Calculated properties

Calculations on FeTi (Pm-3m) with PBEsol yield a density of states within about 0.4 eV of the Fermi level of 0.402 states/eV per atom, a shear modulus (Hill average) of 102.4 GPa, a Young's modulus (Hill average) of 264.3 GPa, an elastic constant C11 of 418.8 GPa, an elastic constant C12 of 106.7 GPa and an elastic constant C44 of 76.72 GPa. In the lab, it shows a C11 of 310 GPa (B2 (CsCl type), ultrasonic resonance and velocity), a C12 of 86 GPa (B2 (CsCl type), ultrasonic resonance and velocity) and a C44 of 74.9 GPa (B2 (CsCl type), ultrasonic resonance and velocity).